Calculated properties

At the DFT-r2SCAN level, NiZr₂Hf (Cmcm, orthorhombic) shows a magnetic moment per atom of 0.00 μ_B/atom.
According to r²SCAN+U+rVV10, Mn₂MgI₆ (P-31m, trigonal) has a formation energy from the elements of -0.97 eV/atom.
According to DFT-r2SCAN, Sn₃NbHf₄ (I4/mcm, tetragonal) has an incompressibility of 130 GPa.
According to DFT-HSE06, V₂MgO₅ (Cmcm, orthorhombic) has a maximum magnetic moment on an individual atom of 0.69 Bohr magnetons, a μ_0M of 0.00 T and a magnetic energy difference ΔE = E_other − E_FM (lowest-energy other order) of -7 meV per magnetic atom.
According to DFT-r2SCAN, SrZn2P2 (P-3m1) has a cell volume per atom of 20.5 Å³ per atom.
According to DFT-HSE06, Sn₂Bi₂Te₂S₃ (P-3m1, trigonal) has a computed direct band gap of 0.41 eV and a computed band gap in the presence of spin-orbit coupling of 0.08 eV.
According to PBEsol+DMFT at 600 K with J = 0.25 eV, cubic MoBaO₃ (j: 0.25, double counting: following, bands: pbesol, kelvin: 600) has a minimum of the magnetic-ion character at the VBM and at the CBM (DMFT, 0 if gapless or if the gap is set by a wide band) of 0.00 %.
According to DFT-r2SCAN, YCoGa3Ge (I4mm) has a shear modulus μ of 57 GPa and a Young's modulus (Y) of 143 GPa.
When P4S9 (phase not stated) is measured, the formation enthalpy is -292.1 kJ/mol, or -0.2329 eV/atom (298 K). According to r²SCAN+D4, P₄S₉ (P2₁/m, monoclinic) (non-spin-polarized) has a formation energy from the elements of -0.20 eV/atom.
At the DFT-r2SCAN level, YSrNaH₆ (P3, trigonal) shows a cell volume per atom of 12.5 Å³ per atom.
According to r²SCAN+DMFT at 600 K with a fixed double counting, paramagnetic, Ti4ZnGa5 (P4/m) has a paramagnetic DMFT band gap of 0.0 eV, a correlation-induced mass enhancement calculated with DMFT of 1.19, a DMFT Sommerfeld coefficient per mole of formula units of 13.8 mJ/(mol K²), an instantaneous on-site magnetic moment m_inst (DMFT) of 1.608 Bohr magnetons and a DMFT persistent local moment of 0.15 Bohr magnetons.
As measured, Na2CuP2O7 (C2/c) has a volume of 12.77 Å³/atom (diffraction). At the r²SCAN+U level, Na2CuP2O7 (C2/c) shows a cell volume per atom of 12.7 Å³ per atom.
According to DFT-r2SCAN, the (100) face of cubic NiAs₂ (non-spin-polarized) has an IP of 4.93 eV.
According to DFT-r2SCAN, Sr6Ca7H26 (C2/m) has a volumetric mass density of 2.37 g/cc, an energy relative to competing phases of 130 meV per atom and an E_coh of 2.74 eV/atom.
When SnCdP2 (I-42d) is measured, the density is 4.853 g/cm³ (chalcopyrite, X-ray). According to DFT-r2SCAN, SnCdP₂ chalcopyrite has a volumetric mass density of 4.77 g/cc, an energy relative to competing phases of -26 meV per atom and an E_coh of 2.95 eV/atom.
At the DFT-r2SCAN level, MnMoAs₂ (Pmn2₁, orthorhombic) shows an incompressibility of 119 GPa.